DFT results

Q: What does r2SCAN meta-GGA give for TaWC (Cm)?
A: The density is 15.98 g/cm³, the mean distance to the nearest neighbour is 2.126 Å, the lattice constant a is 5.290 Å, the lattice constant b is 9.163 Å, the lattice constant c is 4.847 Å and the β of the conventional cell is 90.03 °.

Task: estimate the r2SCAN meta-GGA result for La₂LuAlO₆ (R-3) (remark: without LO-TO splitting).
Answer: highest zone-center phonon frequency 710 cm⁻¹

Task: estimate the r2SCAN meta-GGA result for YScAl₂N₄ (C2/m).
Answer: mean distance from the Al site to its 6 nearest neighbours 2.138 Å

Q: What does WC give for AgInSSe (I2₁2₁2₁) (remark: doubtful: it includes the strain energy of another functional's geometry)?
A: The formation energy is -0.40 eV per atom.

Task: estimate the PET-OMat-S (machine-learned potential) result for half-Heusler ScAuSn (F-43m) (-3% uniaxial strain along [001]).
Answer: volume 22.8 Å³ per atom
When unstrained ScAuSn (F-43m) is measured, the volume is 22.04 Å³/atom (diffraction).

Task: estimate the rVV10+SOC result for ordered BaGa₀.₅Al₀.₅ (R3m).
Answer: density of states within about 0.2 eV of the Fermi level 0.719 states/eV per atom

Task: estimate the GGA-PBEsol result for ZrTi3Si4 (Cm) (+2% uniaxial strain along [100]) (remark: without LO-TO splitting).
Answer: highest zone-center phonon frequency 469 cm⁻¹

Task: estimate the GGA-PBEsol result for ordered Sc₂CS₀.₅Se₀.₅ (P-6m2) (remark: doubtful).
Answer: resistivity from phonons at 300 K (in the basal plane) 42.16 μΩ cm, resistivity from phonons at 300 K (along c) 139.1 μΩ cm, electron-phonon coupling constant λ 0.192 and electrons' mean free path at 300 K 11.42 nm

Q: What does rVV10 give for In₂Si₄O₁₁ (P-1)?
A: The formation energy is -2.32 eV per atom.

Q: What does GGA-PBEsol give for Ta2AgPt5 (P4/mmm) (remark: without LO-TO splitting)?
A: The highest zone-center phonon frequency is 190 cm⁻¹.

Q: What does HSE06 hybrid DFT give for B2 NiAl (Pm-3m) (+1.5% shear strain between [110] and [001]) (remark: without LO-TO splitting)?
A: The highest zone-center phonon frequency is 302 cm⁻¹.

Q: What does DFT-LDA give for GeCu₂O₄ (Fddd) (+1% biaxial strain in the (110) plane)?
A: The net magnetic moment is 0.00 μB per atom.